Simulation summary

With DFT-r2SCAN, we obtain for strontium aluminate (R-3, #148) a volume per atom of 14 A^3/atom. In the lab, SrAl2O4 (P21) shows a volume of 13.71 Å³/atom (diffraction).
With DFT-PBE, we obtain for ThPaSb (P4/nmm, #129) a net magnetic moment μ of 0.0 μB per atom.
Calculations on AlSiSe (R-3m) with r2SCAN+rVV10 yield an energy to release solid Se of 1.71 eV per Se atom and a weight loss as selenium in the first decomposition step of 58.9 %.
Calculations on MnPdP (P-62m, #189) with DFT-r2SCAN yield a modulus of elasticity in shear of 38 GPa and an E of 103 GPa.
With DFT-HSE06, we obtain for LiFeF4 (I41md) a computed smallest valence-to-conduction band separation at the same k-point of 5.21 eV.
With DFT-r2SCAN, we obtain for Pb3Bi2Te6 (R-3m, #166) a formation energy per atom of -0.4 eV per atom.
Calculations on K5Ni2Sn5As6 (P3m1) with DFT-r2SCAN yield a net magnetic moment μ of 0.0 μB per atom.
With r2SCAN+rVV10, we obtain for Ba2ZnGe3 (P6/mmm, #191) a volume per atom of 27 A^3/atom.